Calculated properties

We ran PET-OMat-S (machine-learned potential) on Hf2CoNi3Si4 in C222 and found that its Voigt–Reuss–Hill shear modulus is 73.97 GPa and its VRH Young's modulus is 194.8 GPa.

We ran MACE-MPA-0 (machine-learned potential) on Pd5Co3Ni2 in Cmmm and found that its Voigt–Reuss–Hill shear modulus is 80.98 GPa and its VRH Young's modulus is 210.7 GPa.

We ran EAM (force field) on Ti3W9Al4 in C2 and found that its Voigt–Reuss–Hill shear modulus is 91.69 GPa and its VRH Young's modulus is 243.6 GPa.

When InAlO3 in R3c is calculated with DFT-PBE, the Voigt–Reuss–Hill shear modulus is 94.08 GPa, the VRH Young's modulus is 237.8 GPa, the elastic stiffness c11 is 350.9 GPa, the elastic stiffness c12 is 143.4 GPa and the elastic stiffness c13 is 81.40 GPa.

We ran PET-OMat-S+D3(BJ) (machine-learned potential) on magnesium germanium diarsenide (MgGeAs2) in Pna2_1 and found that its Voigt–Reuss–Hill shear modulus is 24.74 GPa, its VRH Young's modulus is 64.79 GPa, its ν (Hill average) is 0.309, its vL (polycrystal) is 4.644 km/s, its shear sound speed (polycrystalline) is 2.440 km/s and its θD from the mean sound velocity is 279.1 K.

When PtCu2 in Fm-3m (on the lattice of PtAl2) is calculated with DFT-PBEsol, the Voigt–Reuss–Hill shear modulus is 6.15 GPa, the VRH Young's modulus is 18.04 GPa, the elastic stiffness c11 is 90.15 GPa, the elastic stiffness c12 is 85.27 GPa and the elastic stiffness c44 is 11.22 GPa.

We ran PET-OMat-S (machine-learned potential) on BaCa2Bi2 in P-3m1 and found that its Voigt–Reuss–Hill shear modulus is 14.55 GPa, its VRH Young's modulus is 36.70 GPa, its elastic stiffness c11 is 45.93 GPa, its elastic stiffness c12 is 20.10 GPa, its elastic stiffness c13 is 17.25 GPa and its elastic stiffness c33 is 33.44 GPa.

When gallium monophosphide (GaP) in R-3m is calculated with DFT-PBE, the Voigt–Reuss–Hill shear modulus is 46.95 GPa, the VRH Young's modulus is 113.7 GPa, the total energy per atom referenced to the zinc-blende (B3) structure is 128.9 meV atom⁻¹, the ν (Hill average) is 0.210 and the HV (empirical estimate) is 7.089 GPa. When GaP (F-43m) is measured, the shear modulus is 55.3 GPa (isotropic average of measured elastic constants), the Young's modulus is 142 GPa, the Poisson's ratio is 0.31 (single crystal) and the Knoop hardness is 9.5 GPa.

When HgZn5S5Te in P3m1 is calculated with Stillinger-Weber (force field), the Voigt–Reuss–Hill shear modulus is 13.41 GPa, the VRH Young's modulus is 38.24 GPa, the elastic stiffness c11 is 107.7 GPa, the elastic stiffness c12 is 61.38 GPa, the elastic stiffness c13 is 88.45 GPa and the elastic stiffness c33 is 101.4 GPa.

When zinc-blende SiGe in F-43m is calculated with DFT (LDA), the Voigt–Reuss–Hill shear modulus is 62.49 GPa, the VRH Young's modulus is 150.9 GPa, the relative energy vs. the P-6m2 polymorph is -7.92 meV atom⁻¹, the ν (Hill average) is 0.207 and the HV (empirical estimate) is 9.435 GPa.

We ran PET-OMat-S (machine-learned potential) on MnFeCo3Pd3 in Pmmm and found that its Voigt–Reuss–Hill shear modulus is 63.58 GPa and its VRH Young's modulus is 158.9 GPa.

We ran PET-OMat-S (machine-learned potential) on AlTaC2 in P3m1 and found that its Voigt–Reuss–Hill shear modulus is 35.35 GPa, its VRH Young's modulus is 99.21 GPa, its elastic stiffness c11 is 204.4 GPa, its elastic stiffness c12 is 166.5 GPa, its elastic stiffness c13 is 136.9 GPa and its elastic stiffness c33 is 247.0 GPa.

We ran SevenNet-0 (machine-learned potential) on L12 Pd3Fe and found that its Voigt–Reuss–Hill shear modulus is 47.70 GPa, its VRH Young's modulus is 130.1 GPa, its elastic stiffness c11 is 191.7 GPa, its elastic stiffness c12 is 143.7 GPa, its elastic stiffness c44 is 75.32 GPa and its ν (Hill average) is 0.364. Experimentally, it has a C11 of 206 GPa (L12 ordered (Cu3Au type), 80 K) and a C44 of 90 GPa (L12 ordered (Cu3Au type), 80 K).

We ran MACE-MPA-0 (machine-learned potential) on ZrCrN2 in R-3m and found that its Voigt–Reuss–Hill shear modulus is 104.5 GPa, its VRH Young's modulus is 271.0 GPa, its elastic stiffness c11 is 362.7 GPa, its elastic stiffness c12 is 154.4 GPa, its elastic stiffness c13 is 158.4 GPa and its elastic stiffness c33 is 331.6 GPa.

When CdZn3SSe3 in R3m is calculated with PET-OMAD-S (machine-learned potential), the Voigt–Reuss–Hill shear modulus is 24.67 GPa, the VRH Young's modulus is 65.37 GPa, the elastic stiffness c11 is 101.4 GPa, the elastic stiffness c12 is 44.68 GPa, the elastic stiffness c13 is 40.20 GPa and the elastic stiffness c33 is 106.8 GPa.

We ran MACE-MPA-0 (machine-learned potential) on HfSiN2O in P21 and found that its Voigt–Reuss–Hill shear modulus is 32.52 GPa, its VRH Young's modulus is 81.14 GPa, its ν (Hill average) is 0.247, its vL (polycrystal) is 4.262 km/s, its shear sound speed (polycrystalline) is 2.469 km/s and its θD from the mean sound velocity is 326.5 K.

We ran PET-MAD-S 1.6 (machine-learned potential) on TiWTe8 in P422 and found that its Voigt–Reuss–Hill shear modulus is 16.60 GPa, its VRH Young's modulus is 41.54 GPa, its elastic stiffness c11 is 68.58 GPa, its elastic stiffness c12 is 11.21 GPa, its elastic stiffness c13 is 2.02 GPa and its elastic stiffness c33 is 82.88 GPa.

We ran DFT (LDA) on MoSnS4 in P-6m2 (remark: doubtful: the cell is unstable against strain in DFT) and found that its Voigt–Reuss–Hill shear modulus is 25.07 GPa, its VRH Young's modulus is 65.94 GPa, its elastic stiffness c11 is 187.0 GPa, its elastic stiffness c12 is 61.14 GPa, its elastic stiffness c13 is 17.13 GPa and its elastic stiffness c33 is 63.06 GPa.

We ran DFT (LDA) on In4TeSeS2 in P3m1 and found that its Voigt–Reuss–Hill shear modulus is 18.56 GPa, its VRH Young's modulus is 47.51 GPa, its elastic stiffness c11 is 70.86 GPa, its elastic stiffness c12 is 26.36 GPa, its elastic stiffness c13 is 22.09 GPa and its elastic stiffness c33 is 48.38 GPa.

When cubic cobalt monogermanide is calculated with SevenNet-0 (machine-learned potential), the Voigt–Reuss–Hill shear modulus is 43.83 GPa, the VRH Young's modulus is 120.7 GPa, the elastic stiffness c11 is 203.0 GPa, the elastic stiffness c12 is 143.2 GPa and the elastic stiffness c44 is 56.61 GPa.

We ran PET-OMAD-S (machine-learned potential) on zinc monoselenide (ZnSe) in P6_3mc (constrained to the ZnS lattice) and found that its Voigt–Reuss–Hill shear modulus is 24.44 GPa, its VRH Young's modulus is 68.75 GPa, its elastic stiffness c11 is 155.7 GPa, its elastic stiffness c12 is 112.9 GPa, its elastic stiffness c13 is 94.03 GPa and its elastic stiffness c33 is 188.9 GPa. Experimentally, unstrained ZnSe (F-43m) has a shear modulus of 29.1 GPa. Experimentally, unstrained ZnSe (zincblende, F-43m) has a Young's modulus of 67 GPa.

When Mg3ZnO4 in C2/m is calculated with DFT-PBEsol, the Voigt–Reuss–Hill shear modulus is 108.0 GPa and the VRH Young's modulus is 266.5 GPa.

We ran rigid-ion Morse (force field) on burnt lime (CaO) and found that its Voigt–Reuss–Hill shear modulus is 65.91 GPa, its VRH Young's modulus is 167.2 GPa, its elastic stiffness c11 is 269.2 GPa, its elastic stiffness c12 is 45.60 GPa, its elastic stiffness c44 is 45.59 GPa and its ν (Hill average) is 0.268. Experiment gives it a shear modulus of 74 GPa (rock salt, 273 K, Hill average of single-crystal constants, ultrasonic pulse), a Young's modulus of 200 GPa (ceramic), a C11 of 223 GPa (NaCl type, single crystal, 298 K, adiabatic), a C12 of 60 GPa, a C44 of 80.03 GPa (single crystal, 300 K, resonant ultrasound spectroscopy) and a Poisson's ratio of 0.218 (rock salt, single crystal, 298 K, Hill average from single-crystal constants, ultrasonic pulse).

When Ge3Si5C4 in Pm is calculated with MACE-MPA-0 (machine-learned potential) (remark: doubtful: it relaxed to a cell whose proportions differ from the given one's by over 8%), the Voigt–Reuss–Hill shear modulus is 43.59 GPa, the VRH Young's modulus is 116.8 GPa, the ν (Hill average) is 0.339, the vL (polycrystal) is 6.627 km/s, the shear sound speed (polycrystalline) is 3.269 km/s and the θD from the mean sound velocity is 455.7 K.

When TaNbO4 in Cmmm is calculated with MACE-MPA-0 (machine-learned potential), the Voigt–Reuss–Hill shear modulus is 69.41 GPa, the VRH Young's modulus is 189.0 GPa, the ν (Hill average) is 0.361, the vL (polycrystal) is 6.442 km/s, the shear sound speed (polycrystalline) is 3.001 km/s and the θD from the mean sound velocity is 437.9 K.

When cadmium monoxide (CdO) in F-43m is calculated with WC, the Voigt–Reuss–Hill shear modulus is 15.83 GPa, the VRH Young's modulus is 45.29 GPa, the elastic stiffness c11 is 118.8 GPa, the elastic stiffness c12 is 104.6 GPa and the elastic stiffness c44 is 26.86 GPa.

When zinc-blende ZnO is calculated with DFT (LDA), the Voigt–Reuss–Hill shear modulus is 40.39 GPa, the VRH Young's modulus is 111.9 GPa and the relative energy vs. the wurtzite polymorph is 6.56 meV atom⁻¹. Experimentally, ZnO (hexagonal, P63mc) has a Young's modulus of 122 GPa (polycrystal, 293 K). Experimentally, ZnO (wurtzite, P63mc) has a shear modulus of 46.3 GPa (single crystal, 298 K, Hill average from single-crystal constants, ultrasonic pulse).

We ran PET-OMat-S (machine-learned potential) on anti-NiAs-type niobium(III) nitride and found that its Voigt–Reuss–Hill shear modulus is 176.4 GPa, its VRH Young's modulus is 447.9 GPa, its elastic stiffness c11 is 546.7 GPa, its elastic stiffness c12 is 226.8 GPa, its elastic stiffness c13 is 188.0 GPa and its elastic stiffness c33 is 620.5 GPa. In the lab, NbN (phase not stated) shows a shear modulus of 156 GPa (isotropic average). In the lab, NbN (ε, hexagonal, P63/mmc) shows a Young's modulus of 480 GPa.

When 4H-germanium in P6_3/mmc is calculated with DFT-PBE, the Voigt–Reuss–Hill shear modulus is 42.56 GPa, the VRH Young's modulus is 103.3 GPa, the elastic stiffness c11 is 119.6 GPa, the elastic stiffness c12 is 31.52 GPa, the elastic stiffness c13 is 26.35 GPa and the elastic stiffness c33 is 134.8 GPa. In experiments on Ge (Fd-3m), the shear modulus is 56.4 GPa (treated as isotropic solid) and the Young's modulus is 138 GPa.

We ran DFT-PBEsol on chalcopyrite CdSnAs2 in I-42d and found that its Voigt–Reuss–Hill shear modulus is 23.55 GPa, its VRH Young's modulus is 61.82 GPa, its elastic stiffness c11 is 75.89 GPa, its elastic stiffness c12 is 44.92 GPa, its elastic stiffness c13 is 44.59 GPa and its elastic stiffness c33 is 74.64 GPa. Measurements on CdSnAs2 (I-42d) find a Young's modulus of 75 GPa.

When GaAlSb2 in P3m1 is calculated with PW91, the Voigt–Reuss–Hill shear modulus is 28.03 GPa, the VRH Young's modulus is 70.07 GPa, the elastic stiffness c11 is 89.21 GPa, the elastic stiffness c12 is 29.74 GPa, the elastic stiffness c13 is 20.04 GPa and the elastic stiffness c33 is 102.5 GPa.

When TaNbP2 in Cm is calculated with PET-OMat-S (machine-learned potential), the Voigt–Reuss–Hill shear modulus is 111.1 GPa and the VRH Young's modulus is 280.7 GPa.